We ran r2SCAN+rVV10 on Sc₅Sb₄Se (No. 71) and found that its volume is 24 Å³/atom.
We ran GGA-PBEsol on ScCuIn₂ (No. 63) and found that its volume is 19 Å³/atom.
We ran r²SCAN on PrSn₂ (No. 65) and found that its volume is 29 Å³/atom.
In the lab, TaSbO4 (Pnna) shows a volume of 13.37 Å³/atom (diffraction). We ran r2SCAN+rVV10 on TaSbO₄ (No. 52) and found that its volume is 13 Å³/atom.
When ScZr₂N₃ (No. 12) is calculated with r²SCAN, the volume is 12 Å³/atom.
We ran r²SCAN on CuCd₂GaTe₄ (No. 82) and found that its volume is 31 Å³/atom.
We ran r2SCAN+rVV10 on BaPb₃Te₄ (No. 166) and found that its volume is 36 Å³/atom.
We ran r²SCAN on SrAlGeF (No. 129) and found that its volume is 20 Å³/atom.
We ran r2SCAN+rVV10 on wurtsalt ZnZrN₂ and found that its volume is 12 Å³/atom.
We ran r2SCAN+U on Ni₅ZrO₄(BO₃)₂ (No. 62) and found that its volume is 10 Å³/atom.
When K₂ZrSe₃ (No. 36) is calculated with r²SCAN, the volume is 33 Å³/atom.
When SrLa₂Se₄ (No. 122) is calculated with r2SCAN+rVV10, the volume is 27 Å³/atom.
When K2NiF4-type CaNdAlO₄ (No. 107) is calculated with r2SCAN+rVV10, the volume is 12 Å³/atom.
We ran r²SCAN on Sc₄GaO (No. 63) and found that its volume is 18 Å³/atom.
Experimentally, ZrO2 (P21/c) has a volume of 11.70 Å³/atom (diffraction). We ran r2SCANh on anatase-type zirconia and found that its volume is 14 Å³/atom.
We ran r²SCAN on Ba₂PdSn₃ (No. 191) and found that its volume is 33 Å³/atom.